crystal  symmetry  system  theory  remark  E$_{vac}$ − E$_{VBM}$ [eV]  experimental value
anatase-type zirconia(100) slab  I4$_1$/amd  8.1-Å-thick slab  DFT (PBE)  -  6.73  -
MoSe2  -  sheet  DFT (PBE)  -  5.28  -
Cd$_2$CaSb$_2$(10$\bar{1}$1) slab  P$\bar{3}$m1  10.6-Å-thick slab  DFT (PBEsol)  -  4.36  -
K$_2$PtF$_6$ (potassium hexafluoroplatinate(IV))  P$\bar{3}$m1  (10$\bar{1}$0) surface plane, 5.1-Å-thick slab  HSE06@PBE  -  7.15  -
Sn$_2$SSe$_3$  P2$_1$/m  nanosheet, N = 3 layers  r2SCAN+D3(BJ)  doubtful  6.41  -
Cu$_3$AuO$_2$(0001) slab  R$\bar{3}$m  5.8-Å-thick slab  DFT (PBEsol)  -  5.57  -
Li4NF  I41/a  (001) surface, 4.9 Å film  LAK  -  2.64  -
GaS (gallium(II) sulfide)  R$\bar{3}$m  nanosheet, 1 monolayer  HSE06@PBE  -  6.78  GaS (P63/mmc): ionisation energy = 6.5 eV (ultraviolet photoemission in ultrahigh vacuum)
rhombohedral Bi2Se3  R-3m  sheet, 2 layers  hybrid DFT (HSE06)  -  5.88  -
SnPbSSe(11$\bar{2}$0) slab  R3m  10.5-Å-thick slab  hybrid DFT (HSE06)  -  4.57  -
Pb$_2$P$_2$S$_7$(001) slab  C2  14.6-Å-thick slab  DFT (PBEsol)  -  5.85  -
ScSbSe$_2$Te  R3m  nanosheet, 1 monolayer  hybrid DFT (HSE06)  doubtful  5.96  -